Computed values

Within r2SCAN, cubic silver (Ag) (Fm-3m) (+3% shear strain between [001] and [110]) is found to have a bulk resistivity at room temperature of 1.8 uOhm cm. In experiments on unstrained Ag (Fm-3m), the resistivity is 1.62 μΩ cm (300 K, conductivity). Within PBEsol, fcc iridium (+1.5% biaxial strain in the (001) plane) is found to have a bulk resistivity at room temperature of 4.8 uOhm cm. When unstrained Ir (fcc, Fm-3m) is measured, the resistivity is 4.9 μΩ cm. AuCu3-type YIn3 (-4.5% biaxial strain in the (001) plane) was studied in PBEsol, where its bulk resistivity at room temperature equals 12.4 uOhm cm. When unstrained YIn3 (Pm-3m) is measured, the resistivity is 8 μΩ cm (single crystal, 295 K, four-wire resistance). tetragonal Ir-Al compound IrAl2 (P4/mmm) was studied in PBEsol, where its bulk resistivity at room temperature equals 9.5 uOhm cm. rhombohedral titanium niobium molybdenum carbide TiNbMoC2 (R3m) was studied in PBEsol, where its bulk resistivity at room temperature equals 20.3 uOhm cm. Au3Cu (Pm-3m) was studied in r2SCAN, where its bulk resistivity at room temperature equals 5.0 uOhm cm. In the lab, Au3Cu (Pm-3m) shows a resistivity of 3.7 μΩ cm (298 K, ordered, phonon part only). tetragonal Ag-Al compound AgAl4 (I4/mmm) (on the lattice of CuAl4) was studied in PBEsol, where its bulk resistivity at room temperature equals 4.4 uOhm cm. Within PBEsol, tetragonal hafnium niobium germanide HfNbGe2 (P4/mmm) is found to have a bulk resistivity at room temperature of 61.8 uOhm cm. bcc rubidium (+0.8% biaxial strain in the (001) plane) was studied in r2SCAN (remark: doubtful: the k-mesh, or the interpolation on it, may be too coarse), where its bulk resistivity at room temperature equals 5.0 uOhm cm. When unstrained Rb (bcc, Im-3m) is measured, the resistivity is 11.54 μΩ cm (273 K). Within PBEsol, hexagonal vanadium molybdenum nitride VMo3N4 (P-6m2) is found to have a bulk resistivity at room temperature of 27.1 uOhm cm. Within PBEsol, HfIr3 (Pm-3m) (+2.4% biaxial strain in the (001) plane) is found to have a bulk resistivity at room temperature of 11.2 uOhm cm. tetragonal Ir-Cu-Al compound IrCuAl2 (P4/mmm) was studied in PBEsol, where its bulk resistivity at room temperature equals 11.6 uOhm cm.